| Formula | Space group | System | measured | Theory | Remark | Result |
|---|---|---|---|---|---|---|
| orthorhombic La2InGa3Al4 | Amm2 | +1.6% strain along [001], no Poisson relaxation | - | vdW-DF3-opt2 | - | calculated bandgap 0.00 eV |
| monoclinic WSTe | C2/m | - | - | rVV10 | - | softest optical mode frequency at q = 0 (negative if unstable) -176.3 cm⁻¹ |
| cubic AuInGe | F-43m | - | - | PBEsol | - | density of states within about 0.2 eV of the Fermi energy 0.362 states/eV per atom; mean magnitude of the group velocity on the Fermi surface 9.127 10⁵ m/s; stiffness matrix element C11 69.40 GPa; stiffness matrix element C12 74.68 GPa; stiffness matrix element C44 -15.96 GPa |
| cubic YZr3N4 | Pm-3m | - | - | LAK | - | ΔH_f -1.81 eV/atom |
| Ti3Ta2NbCu3Ru3 | Cmm2 | - | - | r2SCAN+rVV10 | - | ΔH_f -0.28 eV/atom |
| tetragonal CoCu2SiSe4 | I-42m | - | - | BEEF-vdW | not the ground state | magnetic moment 0.37 μB per atom |
| Ti3MoSi2 | Fmm2 | +2% uniaxial strain along [010] | - | r2SCAN | - | density of states within about 0.2 eV of the Fermi energy 0.749 states/eV per atom; strain energy 5.498 meV/atom; applied uniaxial stress (σ > 0 for tension) 5.608 GPa |
| cubic MgScIrPb | F-43m | - | - | MACE-MPA-0 (machine-learned potential) | - | stiffness matrix element C11 89.03 GPa; stiffness matrix element C12 107.5 GPa; stiffness matrix element C44 -5.89 GPa |
| monoclinic YPb2 | P21/m | - | YPb2 (Cmcm): volume = 27.77 Å³/atom (diffraction) | r2SCAN+SOC | - | volume 28.4 A^3/atom |
| rhombohedral molybdenum mononitride | R3m | - | - | PBEsol | - | density of states within about 0.2 eV of the Fermi energy 0.409 states/eV per atom; mean magnitude of the group velocity on the Fermi surface 6.224 10⁵ m/s; isotropically averaged Drude plasma energy 6.843 eV; intraband plasma energy for polarisation parallel to the basal plane 8.166 eV; Drude plasma energy ħω_p along the c axis 2.665 eV; ρ_0λ averaged over transport directions 7.238 10⁻¹⁶ Ω m² |
| trigonal HfPt2O6 | P-31m | - | - | BLYP | - | softest optical mode frequency at q = 0 (negative if unstable) 146.8 cm⁻¹ |
| rhombohedral Zn7Se2Te5 | R3m | - | - | PET-MAD-S 1.6 (machine-learned potential) | - | bulk modulus K 50 GPa |
| monoclinic Au2CdSiSe3Te | Cm | - | - | HSE06 | - | calculated bandgap 0.93 eV |
| monoclinic CaZnAl | C2/m | - | - | WC | - | volume 20.9 A^3/atom |
| AlGa3P2AsSb | Pmm2 | - | - | SCAN | - | ΔH_f -0.38 eV/atom |
| rhombohedral RbAlSe2 | R-3m | - | - | BEEF-vdW | - | stiffness matrix element C13 18.74 GPa; stiffness matrix element C33 83.14 GPa; stiffness matrix element C44 22.16 GPa; Hill-averaged Poisson ratio 0.265; polycrystalline longitudinal elastic wave velocity v_l 4.056 km/s; transverse acoustic velocity v_T in polycrystalline form 2.293 km/s |
| tetragonal BiSbOS2 | P4/nmm | - | - | rMS-RPBEl | doubtful: it includes the strain energy of another functional's geometry | ΔH_f -0.46 eV/atom |
| Hf2RhAu3 | P4mm | -1% uniaxial strain along [110] | - | LDA | - | volume 16.9 A^3/atom |
| orthorhombic Sc2TiO | Cmmm | - | - | r2SCAN+rVV10 | - | volume 16.0 A^3/atom |
| cubic Hf2RuAu | Fm-3m | - | - | SevenNet-l3i5 (machine-learned potential) | - | softest optical mode frequency at q = 0 (negative if unstable) -58.77 cm⁻¹ |
| rhombohedral ZrNb2Si2C5 | R3m | - | - | LDA | - | density of states within about 0.2 eV of the Fermi energy 0.389 states/eV per atom |
| trigonal Mg4SiGeO8 | P3m1 | - | - | PBEsol | - | average high-frequency dielectric constant 3.007; average lattice thermal conductivity at 300 K 5.919 W m⁻¹ K⁻¹; lattice thermal conductivity κ_⊥ (normal to c) at 300 K 4.463 W m⁻¹ K⁻¹; lattice thermal conductivity in the c direction at 300 K 8.832 W m⁻¹ K⁻¹; orientation-averaged phonon thermal conductivity at 300 K for isotopically pure material 6.014 W m⁻¹ K⁻¹; long-wavelength index of refraction (isotropic average) 1.734 |
| hexagonal YTeF | P-6m2 | - | - | HSE06 | - | calculated bandgap 1.44 eV |
| orthorhombic In2AlBAs4 | Amm2 | biaxial ε_∥ = +2.25%, (001) plane | - | MACE-MPA-0+D3(BJ) (machine-learned potential) | - | strain energy 5.317 meV/atom; half-trace of the in-plane stress tensor (compression negative) 1.653 GPa |
| rhombohedral PdNi2Sn4 | R-3m | under 8 GPa pressure | - | HSE06 | - | density of states within about 0.2 eV of the Fermi energy 0.250 states/eV per atom |
| Nb2TaMo3 | Cmm2 | - | - | PBEsol | - | polycrystalline longitudinal elastic wave velocity v_l 5.505 km/s; transverse acoustic velocity v_T in polycrystalline form 2.672 km/s; θ_D from elastic constants 352.2 K |
| trigonal Cd3MgS2Se2 | P3m1 | - | - | PBEsol | - | stiffness matrix element C13 40.01 GPa; stiffness matrix element C33 85.08 GPa; stiffness matrix element C44 13.44 GPa; Hill-averaged Poisson ratio 0.369; polycrystalline longitudinal elastic wave velocity v_l 4.026 km/s; transverse acoustic velocity v_T in polycrystalline form 1.835 km/s |
| orthorhombic Hf3Ni6Zn2Ga | Immm | - | - | r2SCAN+rVV10 | doubtful: it includes the strain energy of another functional's geometry | ΔH_f -0.49 eV/atom |
| In3Al2As5 | R3m | +3% uniaxial strain along [0001] | - | r2SCAN | - | unit-cell edge length a 4.169 angstrom; lattice constant c 53.06 angstrom; ρ_calc 4.822 g/cm3; ⟨d_NN⟩ 2.559 angstrom; shortest Al nearest-neighbour distance 2.486 angstrom; maximum first-shell bond length around aluminum 2.536 angstrom |
| tetragonal RuCoGa2 | P4/mmm | in the unit cell of RuPtGa2 | - | PBEsol+SOC | - | density of states within about 0.2 eV of the Fermi energy 0.694 states/eV per atom; largest local magnetic moment (spin contribution) 0.416 μB; magnitude of the largest atomic orbital magnetic moment 0.023 μB |
| orthorhombic NbVW | Imma | - | - | PET-MAD-S 1.6 (machine-learned potential) | without LO-TO splitting | highest Γ-point phonon frequency 351 cm⁻¹ |
| CdPbN2 | I-42d | - | - | WC | - | volume 17.2 A^3/atom |